DFT results

Calculations on Pb₂Zn₂SeTe₃ (P3m1) with r2SCAN+rVV10 yield an atomic volume of 36 Å³ per atom.

Calculations on NaMg₂AlSeS₃ (Cm) with HSE06 yield an atomic volume of 24 Å³ per atom.

Calculations on hexagonal chromium disilicide (+2% [112̄0] uniaxial strain) with PET-MAD-S 1.6 (machine-learned potential) yield an atomic volume of 12 Å³ per atom. As measured, unstrained CrSi2 (P6422) has a volume of 12.02 Å³/atom (diffraction).

With r2SCAN, we obtain for Nb2FeCoNi2GaAl (Pmm2) an atomic volume of 13 Å³ per atom.

Calculations on CS2 (Cmce) with rVV10 yield an atomic volume of 25 Å³ per atom.

With r2SCAN, we obtain for the cadmium manganese sulfide CdMnS₂ (R3m) (remark: not the ground state) an atomic volume of 24 Å³ per atom.

With r2SCAN, we obtain for Zr₂CrMnCo₂ intermetallic (Cmcm) (-3% (100) biaxial strain) (remark: doubtful: it relaxed to a cell whose proportions differ from the given one's by over 8%) an atomic volume of 15 Å³ per atom.

With PBEsol, we obtain for Ir₂NiCuAl₂ intermetallic (P4mm) (-2.4% [110] uniaxial strain) an atomic volume of 12 Å³ per atom.

Calculations on AuAg intermetallic (P2₁/m) with EAM (force field) yield an atomic volume of 17 Å³ per atom.

With PBEsol, we obtain for NaLiSnTeO₆ (R3) an atomic volume of 12 Å³ per atom.

Calculations on Ni₅Cu₂Au₂ intermetallic (Immm) (+1% (001) biaxial strain) with EAM (force field) yield an atomic volume of 13 Å³ per atom.

With PET-MAD-S 1.6 (machine-learned potential), we obtain for the francium sodium lithium selenide Fr₂NaLiSe₂ (P4̄m2) (-3% [100] uniaxial strain) an atomic volume of 33 Å³ per atom.

With r2SCAN, we obtain for HoY2O4I (P4/mmm) an atomic volume of 18 Å³ per atom.

With SG4, we obtain for the silver bismuth selenide Ag₃BiSe₄ (P4̄3m) an atomic volume of 27 Å³ per atom.

Calculations on 9R-BaRuO3 (R-3m) (-1% biaxial strain in the (0001) plane) with SevenNet-0 (machine-learned potential) yield an atomic volume of 14 Å³ per atom. In experiments on unstrained BaRuO3 (R-3m), the volume is 13.78 Å³/atom (diffraction).

With r2SCAN+rVV10, we obtain for Te₂Se (P6₃mc) an atomic volume of 31 Å³ per atom.

With HSE06, we obtain for Cu₄Zr₂Te₅S (Cm) (+1.5% (001) biaxial strain) an atomic volume of 25 Å³ per atom.

With r2SCAN, we obtain for TaTiV₅Pd intermetallic (Immm) an atomic volume of 14 Å³ per atom.

With PET-OMat-S (machine-learned potential), we obtain for LaYAgAl intermetallic (P4mm) an atomic volume of 26 Å³ per atom.

Calculations on ZrSnSi2O8 (I-4) (-3% biaxial strain in the (001) plane) with SevenNet-0 (machine-learned potential) yield an atomic volume of 10 Å³ per atom.

With OFR2, we obtain for TaCu intermetallic (Pm3̄m) an atomic volume of 15 Å³ per atom.

Calculations on Rh₂Pt₇ intermetallic (Fmmm) with PET-OMat-S (machine-learned potential) yield an atomic volume of 15 Å³ per atom.

With rVV10, we obtain for HfFe2Al (Fm-3m) (+2% uniaxial strain along [110]) an atomic volume of 14 Å³ per atom.

Calculations on LaNi₃PtIn₆ intermetallic (Amm2) with r2SCAN+rVV10 yield an atomic volume of 19 Å³ per atom.

Calculations on Ag₂CdGeSSe₃ (Amm2) with HSE06 yield an atomic volume of 26 Å³ per atom.

Calculations on the titanium zirconium carbide TiZr₂C₂ (Immm) (+3% (001) biaxial strain) with HSE06 yield an atomic volume of 15 Å³ per atom.

Calculations on Zr₃Ti₃CN₂ (P31m) with r2SCAN yield an atomic volume of 15 Å³ per atom.

With PET-OMat-S (machine-learned potential), we obtain for the scandium manganese arsenide Sc₆MnAs₂ (P6̄2m) an atomic volume of 20 Å³ per atom.

Calculations on Fe₃Co₂PdNi₆ intermetallic (Pm) with PET-OMat-S (machine-learned potential) yield an atomic volume of 11 Å³ per atom.

With r2SCAN+D3(BJ), we obtain for VSn3S8 (P3m1) an atomic volume of 22 Å³ per atom.

With PBEsol, we obtain for CsAgGeF₆ (P312) an atomic volume of 20 Å³ per atom.

With PET-OMat-S (machine-learned potential), we obtain for Sc₈Ru₂ZnCu intermetallic (I4/mmm) an atomic volume of 20 Å³ per atom.